DFT results

Calculations on tetragonal MoB with r²SCAN yield a volume per atom of 10 Å³/atom. As measured, MoB (I41/amd) has a volume of 10.23 Å³/atom (diffraction).
With r2SCAN+U, we obtain for AgMnFeO4 in P2/c a compression modulus of 103 GPa.
With r²SCAN, we obtain for monoclinic Al6Ni4BeNaO18 in #11 a compression modulus of 199 GPa.
Calculations on orthorhombic AlLiH4 in #62 with r²SCAN yield a magnetization M of 0.0 Bohr magnetons per atom.
With r2SCAN+rVV10, we obtain for trigonal HfNiBeS4 in #156 a maximum local magnetic moment of 1.24 μB, a magnetic polarization J of 0.01 T and an absolute spin polarisation at the Fermi level of 15 %.
Calculations on triclinic Hg2Ag2GeO5 in #1 with r2SCAN+rVV10 yield a density ρ of 8.44 g/cm³, an E_hull (compound itself excluded from the hull) of 36 meV per atom and a cohesive energy of the solid of 3.38 eV per atom.
With r2SCAN+rVV10, we obtain for monoclinic Nb2TaSe5 in #12 a volume per atom of 22 Å³/atom.
With r²SCAN, we obtain for hexagonal NbCoN2 in #186 a maximum local magnetic moment of 2.15 μB, a magnetic polarization J of 0.00 T, an absolute spin polarisation at the Fermi level of 0.00 % and an energy of the lowest non-ferromagnetic order relative to the ferromagnetic state of -101 meV per magnetic atom.
Calculations on Cs4MnFe3O8 in C2 with HSE06 yield a volume per atom of 18 Å³/atom.
Calculations on SrCoMoN3 in Pna21 with r²SCAN yield a volume per atom of 14 Å³/atom.
Calculations on ZnGe2P2 in C2 with r2SCAN+rVV10 yield a density ρ of 4.46 g/cm³, an E_hull (compound itself excluded from the hull) of 12 meV per atom and a cohesive energy of the solid of 3.59 eV per atom.
Calculations on NbMnFeAl in F-43m with r²SCAN yield an E_f of -0.2 eV per atom.